Lattice constant c: theory against experiment

Sc6OsTe2 (P-62m)
- calculated, r2SCAN: 3.883 Å
- lab: 3.915 Å (polycrystal, 295 K, powder X-ray diffraction)
- lab: 3.864 Å (diffraction)

Ta2FeB2 (P4/mbm)
- calculated, PBEsol: 3.258 Å
- calculated, r2SCAN: 3.231 Å
- calculated, PBE: 3.272 Å
- lab: 3.276 Å (powder X-ray diffraction refinement)

NaCuTe (P4/nmm)
- calculated, PBE: 7.149 Å
- calculated, PBEsol: 7.07 Å
- lab: 7.11 Å (diffraction)

Na3Sn2ClF6 (R-3c)
- calculated, PBE0: 44.04 Å
- calculated, HSE06: 44.06 Å
- calculated, r2SCAN: 42.91 Å
- lab: 43.503 Å (296 K, X-ray diffraction)